DFT results

Crystal; Space group; Case; measured; Functional; Result
La₂LiS₃; C2/m, No. 12; -; -; r²SCAN; bulk modulus 56 GPa
Sc₅Si₂Bi₂; Cmce, No. 64; -; -; r²SCAN; formation energy -0.8 eV/atom
Sc₆SbS₅; C2/m, No. 12; -; -; r2SCAN+rVV10; "shear modulus 57 GPa; Young's modulus 143 GPa"
Bi₃Sn₃Zr₁₀; P6̄2m, No. 189; -; -; r2SCAN+rVV10; theoretical band gap 0.0 eV
NbO₂F; Cc, No. 9; -; -; r²SCAN; magnetic moment 0.0 μB/atom
Ta2Cr3Si; P63/mmc; -; -; r²SCAN; bulk modulus 256 GPa
Sn₄Fe₃; C2/m, No. 12; -; -; r²SCAN; "density 8.00 g/cm³; energy above competing phases 117 meV/atom; cohesive energy 3.75 eV/atom; states at Fermi level 0.48 per eV per atom"
YAu₃N₂₀O₅₆(11̄0); P1̄, No. 2; -; -; r2SCAN+rVV10; surface energy 0.2 J/m2
Mg₅Sr(213̄0); P6/mmm, No. 191; -; -; r²SCAN; surface energy 0.7 J/m2
Co₈GaO₁₆P₃F₄; P1, No. 1; -; -; r2SCAN+U; "density 4.47 g/cm³; energy above competing phases 65 meV/atom"
MoGe2; P6222; no spin; -; r²SCAN; formation energy -0.1 eV/atom
NbCa₇Si₄O₁₇F; Pc, No. 7; -; density = 3.3 g/cm³ (niocalite, calculated from X-ray cell); r²SCAN; "density 3.29 g/cm³; energy above competing phases -11 meV/atom; cohesive energy 6.31 eV/atom"
PbB₄O₇; Pmn2₁, No. 31; -; -; r²SCAN; "electronic permittivity 3.70; lowest optical vibration at Γ 49 cm⁻¹; highest vibration at Γ, with the longitudinal shift 1333 cm⁻¹"
Ga₂Mn₃Si₃O₁₂ garnet(110); -; -; -; r2SCAN+U; surface energy 2.1 J/m2
beta-Sn; -; -; volume = 27.06 Å³/atom (298 K, diffraction); r²SCAN; volume 28 Å³/atom
Ba4Bi2O; I4mm; -; -; G0W0 with spin-orbit coupling; theoretical band gap 0.9 eV
Sc3HfIr4; P4/mmm; -; -; r²SCAN; formation energy -1.1 eV/atom
CrHfGe₂; Pbam, No. 55; -; -; r²SCAN; formation energy -0.4 eV/atom
Ca5Si2O8(SO4); Pnma; -; -; r²SCAN; bulk modulus 80 GPa
Bi₂SrO₆; P3̄1m, No. 162; -; -; HSEsol; "theoretical least direct gap 3.15 eV; density 7.16 g/cm³; energy above competing phases 26 meV/atom"
BN; F4̄3m, No. 216; -; bulk modulus = 387 GPa (zincblende, X-ray diffraction under pressure); r²SCAN; bulk modulus 392 GPa
GaCdAgTe₃(110); I4̄2d, No. 122; against: TiO2; -; r2SCAN+rVV10; "semilocal ionisation energy 5.19 eV; semilocal electron affinity 4.32 eV"
AlGeTe₃(101̄3); P3̄1m, No. 162; -; -; r²SCAN; surface energy 0.1 J/m2
Nd3Ni6Ga2; Im-3m; (111) surface, no spin; -; r²SCAN; surface energy 1.4 J/m2
Sn₄Cu₉Sr(103); I4/mcm, No. 140; -; -; r²SCAN; surface energy 1.0 J/m2
B1 MgO; -; Oᵢ; -; the study of a defect (r2SCAN, against HSE06's band edges); "defect's formation energy in mid-gap, under the growth that favours it 3.80 eV; interstitial's formation energy in mid-gap, from its element 2.70 eV"
MoGeSi; I4mm; -; -; r²SCAN; volume 14 Å³/atom
Zr₄CuTe₈; F4̄3m, No. 216; -; -; r²SCAN; formation energy -0.9 eV/atom
rock-salt HfN; Fm-3m; (110) surface; -; the study of adsorption in HSE06+D4 (starting from r2SCAN's structures); adsorption energy of CO by HSE06+D4 -1.798 eV
TlZr₃S(001); Cmcm, No. 63; -; -; r²SCAN; surface energy 1.5 J/m2
Ba₃N(101̄0); P6₃/mcm, No. 193; -; -; r²SCAN; adsorption energy of whole N2 in r2SCAN -0.98 eV
CdIn2Se4; P-42m; -; -; derived from HSE06, and from the study of doping limits (r2SCAN+rVV10, against HSE06's band edges); span between the two doping limits 1.22 eV